Calculated properties

We ran PBE on a (0001)-oriented surface of 2H-Au (21.9 Å thick) (remark: doubtful: it includes the strain energy of another functional's geometry) and found that its surface energy γ is 0.66 J m-2. Experiment gives Au (Fm-3m) a mean surface energy of 1.4 J/m² (solid-vapor).
We ran PET-OMat-S (machine-learned potential) on Ge substituting for Al (5-fold site) in BaAl4 [I4/mmm] (under +1.5% of biaxial strain in the (001) plane, 1 in 20) and found that its substitution energy E_sub is -0.26 eV.
We ran PBEsol on a sheet of Ga6Te2SSe3 (remark: doubtful) and found that its ionization energy is 5.58 eV.
We ran r²SCAN+rVV10 on β-PbO and found that its cell parameter a is 5.930 Å, its b lattice parameter is 5.509 Å, its c-axis lattice parameter is 4.706 Å, its crystal density is 9.644 g cm⁻³, its nearest-neighbor distance averaged over all atoms is 2.226 Å and its average interlayer spacing is 5.930 Å. Measurements on PbO (Pbcm) find a = 5.893, b = 5.49, c = 4.753 Å (orthorhombic beta, powder, 295 K, Pbcm setting, neutron diffraction, on the paper's own axes) and a density of 9.45 g/cm³ (yellow form).
When the (010) surface of MgCu2TiO4 [C2/m] (7.6 Å film) is calculated with PBE, the E_vac − E_CBM is 4.10 eV.
We ran PBEsol on a (1 0 0)-oriented surface of Al6Ag [C2/m] (13.0 Å thick) and found that its surface energy γ is 1.17 J m-2.
When a (0 1 0)-oriented surface of AlIn2Sb2As [Imm2] (6.6 Å thick) is calculated with r²SCAN, the theoretical direct gap E_g,dir is 0.922 eV.
When La2B4O8BrCl [P1] is calculated with HSE06@PBE, the theoretical energy band gap is 6.63 eV.
We ran PET-MAD-S 1.6 (machine-learned potential) on the neutral Mg self-interstitial in Mg2TeS [P-4m2] (32-atom cell, chemical potentials of the pure elements) and found that its formation energy is 2.31 eV.
We ran PBEsol on a neutral Ta vacancy in MgTa2O6 [Pmn21] (36-atom cell, from the pure elements) and found that its formation energy is 17.93 eV.
We ran optB86b-vdW on a (11-20)-oriented film of GaLiTe2 (film thickness ~11 Å, plane indexed on the ordered lattice) and found that its E_vac − E_CBM is 4.70 eV.
When ZrHf5N6 [P-6m2] is calculated with r²SCAN, the formation energy is -1.97 eV per atom.
When the (100) surface of BaNi2PAs [I4mm] (5.9 Å film) is calculated with LDA (remark: doubtful: it includes the strain energy of another functional's geometry), the surface energy γ is 1.22 J m-2.
When a (11-20)-oriented surface of SnTlRbF6 [P3m1] (9.3 Å thick) is calculated with HSE06, the ionization energy is 8.67 eV.
We ran r²SCAN on a (1 1 0)-oriented surface of Ru2CrLi [Fm-3m] (6.2 Å thick) (remark: doubtful: it includes the strain energy of another functional's geometry) and found that its surface energy γ is 2.32 J m-2.
When a (0001)-oriented surface of A-type Y2O3 (17.7 Å thick) is calculated with r²SCAN (remark: doubtful: it includes the strain energy of another functional's geometry), the surface energy γ is 0.91 J m-2. As measured, Y2O3 (cubic, Ia-3) has a mean surface energy of 1.66 J/m² (surface enthalpy).
When MgZn [Pmma] is calculated with r²SCAN, the B_0 is 58 GPa.
We ran PBE on Al4InP2As3 [R3m] and found that its directionally averaged hole effective mass (harmonic mean) is 0.278 mₑ.
When a (0 1 0)-oriented surface of Ag2O3 [Fdd2] (9.7 Å thick) is calculated with PBE, the nearest-neighbor distance averaged over all atoms is 1.989 Å, the slab thickness between the outermost nuclei is 8.456 Å and the shortest interatomic distance d_min is 1.963 Å.
We ran PBE+rVV10L on a (10-11) film of In (about 12 Å thick) and found that its theoretical energy band gap is 0.00 eV.
When ZnMg2O3 [Immm] is calculated with PET-OMAD-S (machine-learned potential), the mean atomic volume is 9.5 Å3/atom.
We ran PBEsol+D3(BJ) on AlInHgO4 [R3m] and found that its theoretical direct gap E_g,dir is 0.194 eV.
We ran LDA+SOC on a neutral Si-on-Ge antisite (next to 3 Si and 1 Sn) in SnSi2Ge3 [P3m1] (supercell of 24 atoms) and found that its DOS near E_F (about ±0.4 eV) is 0.103 states/eV per atom.
When a (11-20)-oriented surface of CdMgS2 [P3m1] (6.1 Å thick) is calculated with PBE, the theoretical direct gap E_g,dir is 2.594 eV.